Simulation summary

Crystal, Space group, System, Functional, Remark, Result, measured
Zn2Cr3AlSe8, R-3m, "neutral zinc-on-chromium antisite (ZnCr), supercell of 28 atoms", r2SCAN, "doubtful: the moment doesn't fit the electron count, so bands are partly filled on this k-mesh", calculated widest gap near the Fermi level 0.942 eV; calculated gap between filled and empty levels 0.000 eV, -
Sc2GaAl3N6, P4mm, "yttrium atom occupying a scandium lattice site (YSc) (site 1 of 2), on 1 of 8 sublattice sites", HSE06, -, calculated widest gap near the Fermi level 1.874 eV; calculated gap between filled and empty levels 1.874 eV, -
Hf4SSe3Te4, Pm, -, HSE06+D3(BJ), -, calculated widest gap near the Fermi level 0.214 eV; calculated gap between filled and empty levels 0.214 eV, -
Gd3TaO7, C2221, "Se substituting for O (site 3 of 5), 1 in 28", PBEsol, -, calculated widest gap near the Fermi level 1.904 eV; calculated gap between filled and empty levels 1.904 eV, -
MgZn5S3Te3, P3m1, "Sb substituting for S (site 1 of 3), 1 in 9", HSE06, -, calculated widest gap near the Fermi level 1.228 eV; calculated gap between filled and empty levels 0.000 eV, -
Mg3Cd4S4Se3, P1, "tellurium atom occupying a sulfur lattice site (TeS) (next to 1 Cd and 3 Mg), on 1 of 8 sublattice sites", WC, -, calculated widest gap near the Fermi level 1.461 eV; calculated gap between filled and empty levels 1.461 eV, -
Ga3AlN4, Pmm2, "carbon atom occupying a nitrogen lattice site (CN) (next to 1 Al and 3 Ga), on 1 of 16 sublattice sites", DSH, doubtful, calculated widest gap near the Fermi level 1.683 eV, "Ga3AlN4 (alloy, P63mc): band gap 3.95 eV (film, 106 nm, 300 K, spectroscopic ellipsometry)"
stannite-type Cu2HgSnS4, -, -, r2SCAN0, -, calculated widest gap near the Fermi level 1.481 eV; calculated gap between filled and empty levels 1.481 eV, "band gap 0.83 eV (powder, UV/Vis/NIR diffuse reflectance)"
Zr2N2Se, P63/mmc, "P substituting for N, 1 in 16", r2SCAN, -, calculated widest gap near the Fermi level 0.312 eV; calculated gap between filled and empty levels 0.312 eV, -
Mg3Zn4O7, C2, -, HSE06, -, calculated widest gap near the Fermi level 3.506 eV; calculated gap between filled and empty levels 3.506 eV, -
hafnium triselenide, -, "sulfur atom occupying a selenium lattice site (SSe) (3-fold site) in a sheet, on 1 of 48 sublattice sites", HISS, -, calculated widest gap near the Fermi level 1.586 eV; calculated gap between filled and empty levels 1.586 eV, -
Sc2Zn2O5, R3m, "yttrium atom occupying a scandium lattice site (YSc) (5-fold site), on 1 of 8 sublattice sites", r2SCAN, -, calculated widest gap near the Fermi level 2.889 eV; calculated gap between filled and empty levels 2.889 eV, -
SrCaTi2O6, Pmc21, -, r2SCANh, -, calculated widest gap near the Fermi level 3.595 eV; calculated gap between filled and empty levels 3.595 eV, -
GeBi2Te4, R-3m, "calcium atom occupying a bismuth lattice site (CaBi), on 1 of 8 sublattice sites", r2SCAN+rVV10, -, calculated widest gap near the Fermi level 0.954 eV; calculated gap between filled and empty levels 0.000 eV, undoped GeBi2Te4 (R-3m): band gap 0.18 eV
TiS3, P21/m, "Sc substituting for Ti, 1 in 8", BEEF-vdW, -, calculated widest gap near the Fermi level 0.388 eV; calculated gap between filled and empty levels 0.000 eV, undoped TiS3 (P21/m): band gap 1.07 eV (optical absorption)
Lu2Sn2O7, Fd-3m, "Y substituting for Lu, 1 in 8", TASK, -, calculated widest gap near the Fermi level 4.455 eV; calculated gap between filled and empty levels 4.455 eV, -
Nb2Co2GaSb, I-42d, "V substituting for Nb, 1 in 8", HSE06, -, calculated widest gap near the Fermi level 1.204 eV; calculated gap between filled and empty levels 1.204 eV, -
Ca2SnGeSe4, P2/m, "aluminum atom occupying a germanium lattice site (AlGe), on 1 of 4 sublattice sites", HSE06, -, calculated widest gap near the Fermi level 1.019 eV; calculated gap between filled and empty levels 0.000 eV, -
tantalum(V) oxide, Pmmn, -, r2SCAN+SOC, -, calculated widest gap near the Fermi level 2.783 eV; calculated gap between filled and empty levels 2.783 eV, "Ta2O5 (Amm2): band gap 4.0 eV (powder, diffuse reflectance)"
germanium(II) oxide, -, "aluminum atom occupying a germanium lattice site (AlGe) in a sheet, 25% Al-doped", r2SCAN, -, calculated widest gap near the Fermi level 1.412 eV; calculated gap between filled and empty levels 1.094 eV, -
Zr3SnO8, P-43m, -, HSE06, -, calculated widest gap near the Fermi level 5.774 eV; calculated gap between filled and empty levels 5.774 eV, -
InSnI3, R-3, -, DD-r2SCANH, -, calculated widest gap near the Fermi level 2.319 eV; calculated gap between filled and empty levels 2.319 eV, -
germanium(IV) sulfide, P42/nmc, "lead atom occupying a germanium lattice site (PbGe), on 1 of 18 sublattice sites", GW (G0W0@r2SCAN), -, calculated widest gap near the Fermi level 1.940 eV; calculated gap between filled and empty levels 1.940 eV, undoped GeS2 (phase not stated): band gap 3.4 eV
BaO8Cl2, Fddd, "neutral H interstitial, 44-atom cell", WC, -, calculated widest gap near the Fermi level 4.054 eV; calculated gap between filled and empty levels 0.989 eV, -
Zr2TiS6, P-3m1, -, DD-PBE0, -, calculated widest gap near the Fermi level 0.905 eV; calculated gap between filled and empty levels 0.905 eV, -
MgZn3O4, Pmc21, "nitrogen atom occupying an oxygen lattice site (NO) (site 1 of 4), 6.25% N-doped", PBEsol, -, calculated widest gap near the Fermi level 0.959 eV; calculated gap between filled and empty levels 0.000 eV, "MgZn3O4 (alloy, P63mc): band gap 3.83 eV (film, optical absorption)"
lithium hexafluoroantimonate(V), R-3, -, evGW0@r2SCAN, -, calculated widest gap near the Fermi level 10.80 eV; calculated gap between filled and empty levels 10.80 eV, -
K5AuBi2, R-3m, "neutral potassium vacancy defect (VK) (next to 6 Bi and 8 K), supercell of 32 atoms", r2SCAN, doubtful, calculated widest gap near the Fermi level 0.703 eV; calculated gap between filled and empty levels 0.000 eV, -
Cs7KCd4Pb4, P1, distant dopant pair, HSE06, -, calculated widest gap near the Fermi level 0.499 eV; calculated gap between filled and empty levels 0.499 eV; interaction energy of the pair (negative for attraction) -0.012 eV, -
CdI2-type silicon disulfide, -, -, r2SCAN+rVV10, -, calculated widest gap near the Fermi level 1.704 eV; calculated gap between filled and empty levels 1.704 eV, -
LaTl2BiSe4, P2/m, "arsenic atom occupying a bismuth lattice site (AsBi), on 1 of 4 sublattice sites", SCAN0, -, calculated widest gap near the Fermi level 1.655 eV; calculated gap between filled and empty levels 1.655 eV, -
HfTi3O8, Immm, "N substituting for O (site 2 of 3), 1 in 32", HSE06, -, calculated widest gap near the Fermi level 2.870 eV; calculated gap between filled and empty levels 2.870 eV; net spin moment of the cell 1 μB; largest spin moment on one atom 0.712 μB, -